## FeSiO3 [Pbca]
PBE+U results
spin moment of Fe: 3.47 μB

## L12 TaRh3 [Pm-3m]
DFT-r2SCAN results
lattice constant a: 3.864 Å
expt.: a = 3.86 Å (L1_2)

## zinc-blende ZnSe [F-43m]
r2SCAN+D3 results
remark: of the electrons alone, at long wavelengths
refractive index: 2.53
birefringence: 0.000
expt.: refractive index = 2.66 (zincblende, wavelength within 546-633 nm)

## Cs$_{2}$HgSn$_{3}$S$_{8}$ [P2$_{1}$2$_{1}$2$_{1}$, #19]
optB86b-vdW results
volume: 30.0 Å³ per atom
expt.: volume = 30.25 Å³/atom (293 K, diffraction)